Simulation summary

According to DFT (LDA), TiRuIrAl [F-43m, #216] has a speed of sound (longitudinal, polycrystalline) of 6.317 km/s, a vt (polycrystal) of 3.567 km/s and an elastic-constant Debye temperature TD of 496.6 K.
According to DFT-PBEsol, Ta4V4Al3Sn [P2/m, #10] has a speed of sound (longitudinal, polycrystalline) of 5.618 km/s, a vt (polycrystal) of 3.161 km/s and an elastic-constant Debye temperature TD of 419.1 K.
According to DFT-PBEsol, Sn5Ge4Si [I-4, #82] has a speed of sound (longitudinal, polycrystalline) of 4.266 km/s, a vt (polycrystal) of 2.463 km/s and an elastic-constant Debye temperature TD of 267.3 K.
At the DFT (LDA) level, Ba2CdSeO6 [Fm-3m, #225] shows a speed of sound (longitudinal, polycrystalline) of 5.755 km/s, a vt (polycrystal) of 3.158 km/s and an elastic-constant Debye temperature TD of 445.2 K.
According to SOGGA11, Hf3SeS2 [Cmcm, #63] has a speed of sound (longitudinal, polycrystalline) of 4.929 km/s, a vt (polycrystal) of 2.807 km/s and an elastic-constant Debye temperature TD of 354.7 K.
At the PET-OMAD-S+D3(BJ) (machine-learned potential) level, In5GaP4As2 [P1, #1] shows a speed of sound (longitudinal, polycrystalline) of 4.563 km/s, a vt (polycrystal) of 2.404 km/s and an elastic-constant Debye temperature TD of 275.2 K.
According to DFT-PBEsol, Na2CdSnSe2S2 [C2, #5] has a speed of sound (longitudinal, polycrystalline) of 2.967 km/s, a vt (polycrystal) of 1.351 km/s and an elastic-constant Debye temperature TD of 149.4 K.
At the SevenNet-l3i5+D3(BJ) (machine-learned potential) level, LiAg3ZrSe4 [P-43m, #215] shows a speed of sound (longitudinal, polycrystalline) of 2.973 km/s, a vt (polycrystal) of 1.411 km/s and an elastic-constant Debye temperature TD of 161.4 K.
According to DFT-PBEsol, Ti2MoWGe4Si4 [C222] has a speed of sound (longitudinal, polycrystalline) of 6.435 km/s, a vt (polycrystal) of 3.804 km/s and an elastic-constant Debye temperature TD of 516.6 K.
According to DFT-HSE06, SnZrI5Cl [P1, #1] has a speed of sound (longitudinal, polycrystalline) of 1.968 km/s, a vt (polycrystal) of 1.164 km/s and an elastic-constant Debye temperature TD of 111.3 K.
At the PET-OMat-S (machine-learned potential) level, Be2Zn [Fd-3m, #227] shows a speed of sound (longitudinal, polycrystalline) of 6.762 km/s, a vt (polycrystal) of 4.131 km/s and an elastic-constant Debye temperature TD of 631.9 K.
According to SevenNet-0 (machine-learned potential), ZrTiFe4 [F-43m, #216] has a speed of sound (longitudinal, polycrystalline) of 5.620 km/s, a vt (polycrystal) of 2.693 km/s and an elastic-constant Debye temperature TD of 375.6 K.
At the PET-OMAD-S (machine-learned potential) level, TaNb [Fd-3m, #227] shows a speed of sound (longitudinal, polycrystalline) of 3.836 km/s, a vt (polycrystal) of 1.298 km/s and an elastic-constant Debye temperature TD of 168.9 K. In the lab, TaNb (alloy, Im-3m) shows a Debye temperature of 239 K (calorimetric, T³ term of normal-state heat capacity).
According to DFT-PBEsol, V3MoSi2 [Fmm2, #42] has a speed of sound (longitudinal, polycrystalline) of 7.565 km/s, a vt (polycrystal) of 4.187 km/s and an elastic-constant Debye temperature TD of 586.5 K.
According to DFT-PBEsol, InGa2AlSbAs3 [Amm2, #38] has a speed of sound (longitudinal, polycrystalline) of 4.483 km/s, a vt (polycrystal) of 2.509 km/s and an elastic-constant Debye temperature TD of 282.3 K.
At the DFT-PBEsol level, LaRuNi [Imma] shows a speed of sound (longitudinal, polycrystalline) of 4.367 km/s, a vt (polycrystal) of 1.911 km/s and an elastic-constant Debye temperature TD of 249.8 K.